PET-OMAD-S (machine-learned potential) run on LaPt2Al3 [P6/mmm] finished: C44 = 53.50 GPa, ν_H = 0.299, polycrystalline longitudinal sound velocity = 4.519 km/s, polycrystalline shear wave velocity = 2.421 km/s, θ_D from the mean sound velocity = 305.5 K
r2SCAN meta-GGA run on trigonal Zr2CN4 [No. 164] finished: harmonic mean of the directional hole effective masses = 2.470 m₀
PBE0 run on monoclinic LaAlSe2 [No. 4], in the LaGaSe2 lattice finished: theoretical direct band gap = 1.649 eV
r2SCAN meta-GGA run on trigonal In2GaN2As [No. 156], +4.5% [1-100]/[11-20] shear strain finished: mean density of states in a window of roughly ±0.2 eV centred on E_F = 0.072 states/eV per atom, E_strain = 5.734 meV per atom, shearing stress (τ) = 2.384 GPa
SOGGA11-X run on AgNa2YCl6 [R3] finished: theoretical direct band gap = 7.554 eV
r2SCAN meta-GGA run on NiCuAl2 [Fm-3m] finished: theoretical band gap = 0.00 eV
DFT-LDA run on FeTe [P63/mmc] finished: net magnetization = 1.01 μ_B/atom
rMS-RPBEl run on hexagonal TiSiC2 [No. 186] finished: volume per atom = 11.9 Å³ per atom
PET-MAD-S 1.6 (machine-learned potential) run on cubic Na2PdH6 [No. 225] finished: polycrystalline longitudinal sound velocity = 4.275 km/s, polycrystalline shear wave velocity = 2.749 km/s, θ_D from the mean sound velocity = 407.2 K
r2SCAN meta-GGA run on tetragonal Ba2TaSnO6 [No. 123], uniaxial strain ∥ [110]: -1.5% finished: mean ε_trans = 0.438 %
r2SCAN meta-GGA run on cubic LiVCoAl [No. 216] finished: formation enthalpy = -0.24 eV per atom
HSE06 hybrid DFT run on hexagonal WN (tungsten mononitride) [No. 186] finished: volume per atom = 10.0 Å³ per atom; vs observed: WN (P-6m2): volume = 10.23 Å³/atom (diffraction)
DFT (PBEsol) run on tetragonal potassium niobium oxide, uniaxial strain ∥ [001]: -1% finished: lowest ω_opt(Γ) (< 0 if imaginary) = -139.2 1/cm, relative permittivity ε_r (electronic contribution, averaged over directions) = 5.894, long-wavelength refractive index n_∞ averaged over polarisation directions = 2.428, refractive index difference n_e − n_o = -0.186; vs observed: unstrained KNbO3 (Amm2): electronic permittivity = 4.69, size of the birefringence = 0.1478 (single crystal); unstrained KNbO3 (amorphous): refractive index = 2.119 (barrier layer amorphised by He ion implantation, waveguide mode profiling)
PBEsol+U run on hexagonal BaZnOPo [No. 186] finished: volume per atom = 25.9 Å³ per atom
HSE06 hybrid DFT run on hexagonal BaPt2Cu3 [No. 191] finished: volume per atom = 18.2 Å³ per atom
HSE06 hybrid DFT run on Ca2InIO6 [R3] finished: formation enthalpy = -1.53 eV per atom
PET-OMat-S (machine-learned potential) run on tetragonal Au2Ag3 [No. 139], at 3 gigapascals finished: lowest ω_opt(Γ) (< 0 if imaginary) = 74.26 1/cm
HSE06 hybrid DFT run on monoclinic Mg2CdZnTe4 [No. 8] finished: theoretical band gap = 2.32 eV
revTPSS run on orthorhombic SiGe [No. 38], +4.5% [100]/[001] shear strain finished: E_strain = 9.234 meV per atom, shearing stress (τ) = 3.098 GPa
r2SCAN meta-GGA run on tetragonal LaCoBN [No. 129] finished: volume per atom = 12.8 Å³ per atom
WC run on hexagonal CdCu6Si [No. 187] finished: mean density of states in a window of roughly ±0.2 eV centred on E_F = 0.316 states/eV per atom
BEEF-vdW run on Zn3GaAlO6 [R3m] finished: formation enthalpy = -1.85 eV per atom
r2SCAN meta-GGA run on HfTiRuPtSb2 [Cc] (remark: doubtful) finished: ε_s = 25.0
DFT (PBEsol) run on tetragonal MgGeP2 (magnesium germanium phosphide) [No. 115] finished: theoretical direct band gap = 0.218 eV; vs observed: MgGeP2 (sphalerite, F-43m): band gap = 2.0 eV